- Ho₂KRbS₄ in C2/m: GGA-PBE unit-cell edge length a 15.17 Å, b 4.075 Å, unit cell dimension c 7.059 Å, theoretical density 4.488 g/cm3, mean NN distance 2.887 Å, lattice angle β of the conventional cell 98.86 deg
- MgCdZn2O4 in P3m1: GGA-PBEsol unit-cell edge length a 3.309 Å, unit cell dimension c 10.86 Å, theoretical density 5.346 g/cm3, mean NN distance 1.990 Å
- MoNb in Cmmm: GGA-PBE unit-cell edge length a 3.228 Å, b 4.596 Å, unit cell dimension c 4.526 Å, theoretical density 9.340 g/cm3, mean NN distance 2.780 Å, minimum first-shell coordination distance d_min of Nb 2.780 Å
- lithium iodide (LiI) in P6₃mc, -1.2% biaxial strain parallel to (0001): GGA-PBE unit-cell edge length a 4.511 Å, unit cell dimension c 7.476 Å, theoretical density 3.374 g/cm3, mean NN distance 2.772 Å, minimum first-shell coordination distance d_min of I 2.772 Å, distance from I to its farthest first-shell neighbor 2.789 Å [measured: LiI (P63mc): a = 4.514, c = 7.311 Å (film, X-ray diffraction); unstrained LiI (cubic, Fm-3m): density 4.08 g/cm³]
- CrN₂W in Pmm2, +1% [010] uniaxial strain: GGA-PBEsol unit-cell edge length a 2.735 Å, b 2.801 Å, unit cell dimension c 4.757 Å, theoretical density 12.02 g/cm3, mean NN distance 2.093 Å, minimum first-shell coordination distance d_min of N 2.083 Å
- Ba4RuCoO8 in Cmmm: PBE+U unit-cell edge length a 5.821 Å, b 13.06 Å, unit cell dimension c 5.814 Å
- β-bismuth monoiodide in C2/m, +3% biaxial strain parallel to (001): PBE+D3(BJ) unit-cell edge length a 15.00 Å, b 4.502 Å, unit cell dimension c 10.46 Å, theoretical density 6.807 g/cm3, mean NN distance 3.108 Å, minimum first-shell coordination distance d_min of Bi 3.068 Å [measured: BiI (C2/m): a = 14.359, b = 4.423, c = 10.481 Å (single crystal, 302 K, single-crystal X-ray diffraction, on the paper's own axes)]
- Co3NiSi8 in C2/m: GGA-PBEsol unit-cell edge length a 12.48 Å, b 3.764 Å, unit cell dimension c 6.519 Å, theoretical density 5.068 g/cm3, mean NN distance 2.294 Å, lattice angle β of the conventional cell 100.1 deg
- Be2Y2MnO7 in P-421m: PBE+U unit-cell edge length a 7.376 Å, unit cell dimension c 4.914 Å
- Mg₂O₅Zn₃ in I-4m2, -0.75% [001] uniaxial strain: GGA-PBEsol unit-cell edge length a 3.247 Å, unit cell dimension c 22.48 Å, theoretical density 4.550 g/cm3, mean NN distance 1.972 Å, minimum first-shell coordination distance d_min of Zn 1.974 Å, distance from Zn to its farthest first-shell neighbor 1.978 Å
- delta-tungsten mononitride: GGA-PBE unit-cell edge length a 2.868 Å, unit cell dimension c 2.902 Å, theoretical density 15.89 g/cm3, mean NN distance 2.202 Å, minimum first-shell coordination distance d_min of W 2.202 Å, distance from W to its farthest first-shell neighbor 2.202 Å [measured: a = 2.893, c = 2.826 Å (simple hexagonal, 298 K), density 15940 kg/m³ (hexagonal)]
- BiFe₂O₆Ru in R3, P = 5 GPa: GGA-PBEsol (remark: not the ground state) unit-cell edge length a 5.208 Å, unit cell dimension c 13.53 Å, theoretical density 8.113 g/cm3, mean NN distance 1.969 Å, minimum first-shell coordination distance d_min of O 1.895 Å, distance from O to its farthest first-shell neighbor 2.259 Å
- BaBiMnPb in Imm2, +2.4% [001] uniaxial strain: GGA-PBE unit-cell edge length a 4.524 Å, b 4.617 Å, unit cell dimension c 25.49 Å, theoretical density 7.590 g/cm3, mean NN distance 3.126 Å, minimum first-shell coordination distance d_min of Ba 3.575 Å
- AgAlCu in P3m1: GGA-PBEsol unit-cell edge length a 2.808 Å, unit cell dimension c 6.387 Å, theoretical density 7.554 g/cm3, mean NN distance 2.598 Å
- Ge₂TiZr in Cmmm, P = 5 GPa: r²SCAN unit-cell edge length a 3.806 Å, b 4.781 Å, unit cell dimension c 7.463 Å, theoretical density 6.954 g/cm3, mean NN distance 2.629 Å, Zr-site bond length averaged over the 12 nearest neighbours 2.965 Å
- B1 scandium monosulfide: GGA-PBEsol unit-cell edge length a 5.145 Å, theoretical density 3.756 g/cm3, mean NN distance 2.573 Å [measured: a = 5.19 Å (NaCl type, 298 K), density 3.59 g/cm³ (pycnometry)]
- B2 CoGa in Pm-3m, +0.8% [111] uniaxial strain: GGA-PBE unit-cell edge length a 2.885 Å, theoretical density 8.895 g/cm3, mean NN distance 2.493 Å, minimum first-shell coordination distance d_min of Co 2.493 Å, distance from Co to its farthest first-shell neighbor 2.515 Å, average strain perpendicular to the loading direction -0.200 % [measured: unstrained CoGa (CsCl (B2) type, Pm-3m): a = 2.87 Å]
- Be₅Cd₃Hg₃S₁₂Zn in P31m, -4.5% biaxial strain parallel to (0001): r²SCAN unit-cell edge length a 6.261 Å, unit cell dimension c 13.31 Å, theoretical density 5.272 g/cm3, mean NN distance 2.249 Å, minimum first-shell coordination distance d_min of Hg 2.456 Å, distance from Hg to its farthest first-shell neighbor 2.539 Å
- MoSe₂Te₂W in P3m1: rVV10 unit-cell edge length a 3.475 Å, unit cell dimension c 13.72 Å, theoretical density 8.023 g/cm3, mean NN distance 2.644 Å
- GeSi2O6 in C2: r²SCAN unit-cell edge length a 8.651 Å, b 4.903 Å, unit cell dimension c 5.495 Å, theoretical density 3.203 g/cm3, mean NN distance 1.631 Å, lattice angle β of the conventional cell 90.57 deg
- Cd₃Se₂Te in P3m1, +2.25% [0001] uniaxial strain: GGA-PBEsol unit-cell edge length a 4.372 Å, unit cell dimension c 11.03 Å, theoretical density 5.666 g/cm3, mean NN distance 2.675 Å, minimum first-shell coordination distance d_min of Se 2.642 Å, distance from Se to its farthest first-shell neighbor 2.671 Å
- Zr4HfO10 in R-3m, at 12 GPa: GGA-PBEsol unit-cell edge length a 3.527 Å, unit cell dimension c 43.20 Å, theoretical density 7.527 g/cm3, mean NN distance 2.158 Å, minimum first-shell coordination distance d_min of Hf 2.148 Å, distance from Hf to its farthest first-shell neighbor 2.157 Å
- Li₃S₂Se in P4/mmm, P = 10 GPa: GGA-PBE unit-cell edge length a 2.814 Å, unit cell dimension c 10.34 Å, theoretical density 3.325 g/cm3, mean NN distance 2.576 Å, minimum first-shell coordination distance d_min of Se 2.790 Å, distance from Se to its farthest first-shell neighbor 2.814 Å
- NbReGe2Si2 in Cm, -1% biaxial strain in the (001) plane: GGA-PBEsol unit-cell edge length a 8.631 Å, b 3.219 Å, unit cell dimension c 6.587 Å, theoretical density 9.389 g/cm3, mean NN distance 2.627 Å, minimum first-shell coordination distance d_min of Ge 2.629 Å
- BaCl₂F₂Sr in Imma, -1% [010] uniaxial strain: GGA-PBE unit-cell edge length a 6.090 Å, b 6.062 Å, unit cell dimension c 14.44 Å, theoretical density 4.161 g/cm3, mean NN distance 2.770 Å, minimum first-shell coordination distance d_min of Ba 2.673 Å
- GeSiSn₂ in P3m1, +3% [0001] uniaxial strain: GGA-PBE unit-cell edge length a 4.251 Å, unit cell dimension c 7.460 Å, theoretical density 4.810 g/cm3, mean NN distance 2.631 Å, minimum first-shell coordination distance d_min of Ge 2.562 Å, distance from Ge to its farthest first-shell neighbor 2.738 Å
- ScGaAl2N4 in P-42m, at 10 GPa: GGA-PBEsol unit-cell edge length a 4.433 Å, unit cell dimension c 4.494 Å, theoretical density 4.224 g/cm3, mean NN distance 1.905 Å, minimum first-shell coordination distance d_min of N 1.880 Å, distance from N to its farthest first-shell neighbor 2.021 Å
- delafossite CuInO2 in R-3m: GGA-PBEsol unit-cell edge length a 3.310 Å, unit cell dimension c 17.31 Å, theoretical density 6.380 g/cm3, mean NN distance 1.915 Å, minimum first-shell coordination distance d_min of In 2.186 Å, distance from In to its farthest first-shell neighbor 2.186 Å [measured: a = 3.29, c = 17.39 Å (3-layer polytype, powder)]
- MoN₂W in Imm2, +3.6% biaxial strain parallel to (001): GGA-PBE unit-cell edge length a 2.974 Å, b 5.957 Å, unit cell dimension c 4.862 Å, theoretical density 11.87 g/cm3, mean NN distance 2.189 Å, minimum first-shell coordination distance d_min of W 2.224 Å
- Cd₃Ni₃Te₄ in Pm, -0.8% biaxial strain parallel to (010): GGA-PBEsol unit-cell edge length a 6.332 Å, b 4.021 Å, unit cell dimension c 8.661 Å, theoretical density 7.765 g/cm3, mean NN distance 2.572 Å, minimum first-shell coordination distance d_min of Cd 2.541 Å
- Bi₆SeTe₅ in P3m1, -2% [1-100] uniaxial strain: PBE+D3(BJ) unit-cell edge length a 4.330 Å, unit cell dimension c 23.84 Å, theoretical density 8.351 g/cm3, mean NN distance 3.069 Å, minimum first-shell coordination distance d_min of Bi 3.037 Å, distance from Bi to its farthest first-shell neighbor 3.243 Å
- AgLiNbO₆Ta in R3, +2% [0001] uniaxial strain: GGA-PBE unit-cell edge length a 5.404 Å, unit cell dimension c 14.34 Å, theoretical density 6.657 g/cm3, mean NN distance 1.975 Å, minimum first-shell coordination distance d_min of Li 2.140 Å, distance from Li to its farthest first-shell neighbor 2.336 Å